Simulation summary

Mg₄SSe₂Te (C2/m); HSE (remark: without LO-TO splitting); highest-frequency Γ mode without LO–TO splitting: 331 1/cm
Y₂Zn₆Mg (P3̄m1); GGA-PBEsol (remark: without LO-TO splitting); highest-frequency Γ mode without LO–TO splitting: 299 1/cm
beryllium telluride (P4₂/mnm), +2% [110] uniaxial strain; r2SCAN+D4 (remark: without LO-TO splitting); highest-frequency Γ mode without LO–TO splitting: 507 1/cm; vs experiment: BeTe (F-43m): highest zone-centre phonon = 461 cm⁻¹ (film, Raman scattering)
TiRh₅ (Cmmm), at a pressure of 15 GPa; HISS (remark: without LO-TO splitting); highest-frequency Γ mode without LO–TO splitting: 305 1/cm
Al₅As₂P₃ (R3m), +0.75% (0001) biaxial strain; r²SCAN (remark: without LO-TO splitting); highest-frequency Γ mode without LO–TO splitting: 460 1/cm
LuScIn₂N₄ (I4/mmm), at a pressure of 8 GPa; HSE (remark: without LO-TO splitting); highest-frequency Γ mode without LO–TO splitting: 547 1/cm
Pb₅Se₄Te (R3̄m), at a pressure of 6 GPa; GGA-PBEsol (remark: without LO-TO splitting); highest-frequency Γ mode without LO–TO splitting: 164 1/cm
nickel monoboride (Cmcm); GGA-PBEsol (remark: without LO-TO splitting); highest-frequency Γ mode without LO–TO splitting: 791 1/cm